evGW0@r²SCAN gives PtCa2Se in R-3m a calculated smallest direct gap of 1.586 eV.
PBEsol+SOC gives CdBa3N2O in P4/mmm a calculated smallest direct gap of 0.287 eV.
HISS gives Ag5H4F in R-3m a calculated smallest direct gap of 1.133 eV.
HSE06 gives ZnBeTe2 in P-4m2 (uniaxial strain ∥ [001]: +1.5%) a calculated smallest direct gap of 2.885 eV.
SG4 gives indium tantalate (InTaO4) in Cmmm (keeping the GaTaO4 lattice) a calculated smallest direct gap of 2.792 eV.
HSE06 gives NbYN2 in P6_3/mmc (+4.5% biaxial strain in (0001), no Poisson relaxation) a calculated smallest direct gap of 0.862 eV, an energy relative to the unstrained cell of 85.42 meV/atom and a mean in-plane stress, positive in tension of 23.06 GPa.
EV93 gives Zn2SSe in P3m1 a calculated smallest direct gap of 2.201 eV.
HSE06 gives AlCsSe3 in Cc (+0.8% biaxial strain parallel to (001)) a calculated smallest direct gap of 2.928 eV.
rSCAN predicts that K2TlAsCl6 in R3 has a calculated smallest direct gap of 2.646 eV.
GLLB-SC gives Br2ICl in C2/m a calculated smallest direct gap of 2.416 eV.
B1WC gives CdAg2GeS2Se2 in Fmm2 a calculated smallest direct gap of 1.103 eV.
MS2 gives SnCdS2 in P6_3mc a calculated smallest direct gap of 1.603 eV.
DD-RSH-CAM gives Sc2SiGeTe6 in R3 a calculated smallest direct gap of 1.726 eV.
DD-r²SCANH gives LaLiTe2 in P3m1 (keeping the LiYTe2 lattice) a calculated smallest direct gap of 2.425 eV.
HISS gives chalcopyrite cadmium silicon phosphide a calculated smallest direct gap of 2.274 eV. Experiment gives it a smallest direct gap of 2.75 eV (chalcopyrite, 300 K, electroreflectance).
HSE06 predicts that ZnMgSe2 in P3m1 has a calculated smallest direct gap of 2.766 eV.
DD-RSH-CAM gives zinc(II) oxide (ZnO) in P3m1 (-1.2% biaxial strain parallel to (0001)) a calculated smallest direct gap of 3.807 eV. When unstrained ZnO (wurtzite, P63mc) is measured, the band gap is 3.2 eV.
DSH gives LaCsTe2 in R3m a calculated smallest direct gap of 3.348 eV.
HSE06 predicts that Al4P2AsSb in Amm2 (-1.5% biaxial strain parallel to (001)) has a calculated smallest direct gap of 1.258 eV.
PBEsol gives HfTiO4 in P-421m a calculated smallest direct gap of 2.489 eV.
DD-PBE0 gives HgK2Te in Fm-3m a calculated smallest direct gap of 2.486 eV.
PBEsol gives AlIn2P2As in I-4m2 (-0.8% biaxial strain parallel to (001)) a calculated smallest direct gap of 0.863 eV.
r²SCAN0 predicts that AlScN2 in P3m1 has a calculated smallest direct gap of 5.652 eV.
HSE06 predicts that B2 strontium telluride has a calculated smallest direct gap of 1.077 eV. When SrTe (Fm-3m) is measured, the smallest direct gap is 3.6 eV (optical spectroscopy).
DD-RSH-CAM gives GaAg2BSSe3 in P1 (+2% biaxial strain in (001), no Poisson relaxation) a calculated smallest direct gap of 2.320 eV.
HSE06 predicts that BaMgNa2V2O8 in P-3 has a calculated smallest direct gap of 5.725 eV.
HSE06 gives Cs2ZrBr5I in I4mm (+1.6% biaxial strain in the (100) plane) a calculated smallest direct gap of 3.445 eV.
HSE12s+SOC gives AgYBaTe3 in Cmcm a calculated smallest direct gap of 1.463 eV.
r²SCAN+D4 predicts that Ga2BNP2 in Cm has a calculated smallest direct gap of 0.953 eV.
HSE06 predicts that GaCo2LiSe4 in I-42m has a calculated smallest direct gap of 3.237 eV and a largest spin moment on one atom of 2.579 μB.
r²SCAN predicts that Ca2SrF6 in P-31m (-0.8% biaxial strain parallel to (0001)) has a calculated smallest direct gap of 7.544 eV.
r²SCAN+D3(BJ)-ATM predicts that MgSrAsO4F in C2/c (keeping the CaMgAsO4F lattice) has a calculated smallest direct gap of 5.343 eV.